Simulation summary

| formula | space group | case | theory | remark | net magnetic moment μ [μB/atom] | experiment |
|---|---|---|---|---|---|---|
| Sr2IrRuFe2Sn4 | C222 | on the lattice of Sr2IrRuFe2Ge4 | hybrid DFT (HSE06) | - | 0.58 | - |
| NbMoSeTe3 | P3m1 | - | DFT (LDA) | - | 0.00 | - |
| Cu2NiSiSe4 | Fmm2 | - | DFT (PBEsol) | - | 0.00 | - |
| AuV | #129 | - | hybrid DFT (HSE06) | - | 0.52 | - |
| Co2RuNb | #123 | at the lattice parameters of VRuCo2 | hybrid DFT (HSE06) | - | 0.63 | - |
| Gd2Si2O7 | #12 | - | BEEF-vdW | - | 1.27 | - |
| FeTlB2O6 | #148 | - | hybrid DFT (HSE06) | not the ground state | 0.50 | - |
| FeC2N2S2 | C2/m | -1.5% uniaxial strain along [100] | DFT (LDA) | not the ground state | 0.57 | - |
| Ba2IrPtO6 | Fm-3m | - | DFT (LDA) | not the ground state | 0.19 | - |
| AlCo2Zr | #139 | - | r2SCAN+rVV10 | - | 0.25 | AlCo2Zr (Fm-3m): saturation moment per atom = 0.152 μB (at 4.2 or 5 K) |
| B2 MnNi | #221 | uniaxially strained by +1.6% along [110], zero transverse strain | rSCAN | - | 2.41 | - |
| Li4IrO4 | C2/m | - | vdW-DF-C09 | not the ground state | 0.33 | - |
| L12 Ni3Mn | #221 | +2% strain applied along the [110] axis | DFT (LDA) | - | 1.23 | unstrained Ni3Mn (Cu3Au(L1_2) type, ordered, Pm-3m): saturation moment per atom = 1.1 μB (extrapolated to 0 K, highest reported value) |
| AlRu2Mn | #166 | - | PBEsol+SOC | - | 0.00 | - |
| Fe3Ge | #225 | +1.2% strain applied along the [111] axis | WC | - | 1.54 | unstrained Fe3Ge (Fm-3m): saturation moment per atom = 1.323 μB (saturation magnetisation) |
| VHf2N3 | #71 | - | DFT (LDA) | - | 0.00 | - |